First-principles data

DFT-PBE predicts that MnCd2Zn3O6 (space group P3m1) has a density of states within about 0.4 eV of the Fermi energy of 0.084 states/eV per atom, a spin polarisation in the vicinity of the Fermi level of 63.89 % and a largest single-site spin moment (m_max) of 4.287 μB. DFT (LDA) gives P (space group Cmce) (at 2 GPa) a density of states within about 0.2 eV of the Fermi energy of 0.120 states/eV per atom. non-SCC DFTB (tight binding) gives α-quartz SiO2 (space group P3_121) (+2% uniaxial strain along [0001]) a cell volume per atom of 12.5 Å³/atom. Experimentally, unstrained SiO2 (P3121) has a volume of 12.58 Å³/atom (diffraction). DFT-PBEsol gives Sn2SiGeSe8 (space group P-1) (at 1 GPa) a longest Se bond length in the first coordination shell of 2.993 Å and a ΔV/V of -1.999 %. DFT-PBEsol predicts that VRuSi (space group P31m) (on the lattice of WRuSi) (remark: doubtful: the average over energy may be far from the value at the Fermi level itself, and can even change the other way) has a density of states within about 0.2 eV of the Fermi energy of 0.979 states/eV per atom. DFT-PBEsol predicts that YIn3N4 (space group Pm-3m) (remark: doubtful) has a density of states within about 0.2 eV of the Fermi energy of 0.035 states/eV per atom. SevenNet-0 (machine-learned potential) gives CSiO4 (space group P63) a lowest optical phonon frequency at Γ (imaginary shown as negative) of -102.0 1/cm. CHGNet 0.3.0 (machine-learned potential) predicts that In3GaN4 (space group R3m) has a cell volume per atom of 15.0 Å³/atom.